Calculated properties

| Formula | Symmetry | Case | Functional | Atomic volume [A^3/atom] | experiment |
|---|---|---|---|---|---|
| K2Te5 | C2/m | - | DFT-LDA | 34.0 | - |
| TaNbAs4 | Cm | under uniaxial strain of +3% in the [001] direction | HISS+SOC | 18.0 | - |
| LaIr2B2N | I4/mmm | - | SevenNet-0 (machine-learned potential) | 13.1 | - |
| MnCo2Pd | P4mm | at 6 GPa | r²SCAN | 12.4 | - |
| B2NAs | Pmn21 | - | r²SCAN | 9.6 | - |
| Rh3Pd3Zn3InGa2 | Cmm2 | under 2 GPa pressure | HSEsol | 13.8 | - |
| SrSe | P63/mmc | - | GGA-PBEsol | 30.3 | SrSe (Fm-3m): volume = 30.23 Å³/atom (diffraction) |
| Na2SrBr4 | C2/m | - | GGA-PBEsol | 31.9 | - |
| LaAg5 | F-43m | - | MACE-MPA-0 (machine-learned potential) | 21.1 | - |
| MgZnSi2Sb4 | I-4 | - | GGA-PBEsol | 28.5 | - |
| zinc-blende SnC | F-43m | - | r²SCAN | 16.1 | - |
| AlB2-type vanadium diboride | - | - | SG4 | 7.7 | volume = 7.93 Å³/atom (295 K, diffraction) |
| In3GaP3As | Pmm2 | - | PET-OMAD-S (machine-learned potential) | 24.6 | - |
| FrLaO2 | P63/mmc | - | PET-MAD-S 1.6 (machine-learned potential) | 22.1 | - |
| Ca2MgN2 | C2/m | -0.5% isotropic strain within the (001) plane | GGA-PBEsol | 16.9 | - |
| Zn6SeTe5 | P3m1 | - | DFT-LDA | 26.4 | - |
| Ir2Ru | Immm | - | GGA-PBEsol | 13.8 | - |
| Mo2Ru4AgAl | R-3m | - | r²SCAN+SOC | 14.5 | - |
| SnCoGe | F-43m | - | r²SCAN | 17.0 | - |
| In6NP4As | P3m1 | - | optPBE-vdW | 25.5 | - |
| WMo2C3 | Cm | - | HSE | 10.2 | - |
| NiAu3 | C2/m | - | EAM (force field) | 15.7 | - |
| K3Ag3P2 | R-3m | - | r²SCAN+D4 | 26.0 | - |
| Sc2InBN4 | Pm | - | SevenNet-l3i5 (machine-learned potential) | 12.5 | - |
| SrCu2O3 | Cmmm | under 15 GPa pressure | HSE | 11.6 | - |
| ZnSc2InN | P4/mmm | - | MACE-MPA-0 (machine-learned potential) | 16.5 | - |
| MnAlSn | I4mm | - | HSE | 15.0 | - |
| HfZr2N | C2 | -0.5% uniaxial strain along [100] | MACE-MPA-0 (machine-learned potential) | 17.9 | - |
| PtCuAg2 | P4mm | - | GGA-PBEsol | 14.9 | - |
| BaRuP | P4/nmm | - | MACE-MPA-0 (machine-learned potential) | 27.0 | - |
| Al4P3Bi | R3m | - | optB88-vdW | 23.3 | - |
| Ti3Mn | Immm | under 3 GPa pressure | PET-OMAD-S (machine-learned potential) | 14.3 | - |